In$_{2}$NAs (space group P$\bar{4}$m2); PET-MAD-S 1.6 (machine-learned potential); incompressibility 87 GPa
Ag$_{3}$AuCl$_{4}$ (space group P$\bar{4}$3m); GFN1-xTB (tight binding); incompressibility 43 GPa
Hf$_{2}$WTaO$_{8}$ (space group Cmmm); PET-OMat-S (machine-learned potential); incompressibility 213 GPa
ZrC (space group P63/mmc); RPBE; incompressibility 211 GPa; vs expt.: ZrC (Fm-3m): bulk modulus 206 GPa (298 K)
B1 magnesia; revPBE+D3(BJ); incompressibility 160 GPa; vs expt.: bulk modulus 161.6 GPa (rocksalt, single crystal, ultrasonic resonance)
Ga5P4As (space group R3m); GFN1-xTB (tight binding); incompressibility 66 GPa
InBNP (space group P3m1); r2SCAN; incompressibility 137 GPa
Al4SbAs3 (space group P-43m), on the lattice of Ga4SbAs3; GFN1-xTB (tight binding); incompressibility 36 GPa
MnFe$_{3}$Ge$_{8}$ (space group C222); PET-OMat-S (machine-learned potential); incompressibility 109 GPa
Ga$_{5}$N$_{2}$P$_{3}$ (space group Imm2); MACE-MPA-0 (machine-learned potential); incompressibility 80 GPa
WSiC$_{2}$ (space group P3m1); PBEsol; incompressibility 234 GPa
ordered In$_{0.5}$Ga$_{0.5}$As$_{0.5}$Sb$_{0.5}$ (space group Pmm2); PET-OMAD-S (machine-learned potential); incompressibility 50 GPa
L12 Pd$_{3}$Fe (space group Pm$\bar{3}$m); SevenNet-l3i5 (machine-learned potential); incompressibility 187 GPa; vs expt.: bulk modulus 183 GPa (atomically ordered cubic (Cu3Au type), high-pressure powder neutron diffraction)
PtCo2NiSi8 (space group R3m); SevenNet-l3i5 (machine-learned potential); incompressibility 157 GPa
ordered GaP$_{0.5}$Sb$_{0.5}$ (space group P$\bar{4}$m2); PBEsol; incompressibility 65 GPa
TaNSe (space group P2$_{1}$/c); SevenNet-0 (machine-learned potential) (remark: doubtful: it relaxed to a cell whose proportions differ from the given one's by over 8%); incompressibility 132 GPa
Mg$_{4}$TiN$_{4}$ (space group P$\bar{4}$3m); PET-OMAD-S (machine-learned potential); incompressibility 129 GPa
CuZn$_{5}$O$_{6}$ (space group P3m1); SevenNet-0 (machine-learned potential); incompressibility 131 GPa
LaMn$_{2}$Ag$_{3}$ (space group P6/mmm); MACE-MPA-0 (machine-learned potential); incompressibility 70 GPa
ordered MoS$_{0.75}$SeTe$_{0.25}$ (space group Cm); PET-MAD-S 1.6+D3(BJ) (machine-learned potential); incompressibility 43 GPa
CuAl$_{3}$ (space group Pm$\bar{3}$m); PET-MAD-S 1.6 (machine-learned potential); incompressibility 100 GPa
In$_{2}$AlAs$_{3}$ (space group Pm); MACE-MPA-0 (machine-learned potential); incompressibility 59 GPa
Sb2Ga2N3As (space group Cm); PET-OMAD-S (machine-learned potential); incompressibility 35 GPa
NaBiHf$_{2}$O$_{6}$ (space group P4/mmm); SevenNet-0+D3(BJ) (machine-learned potential); incompressibility 169 GPa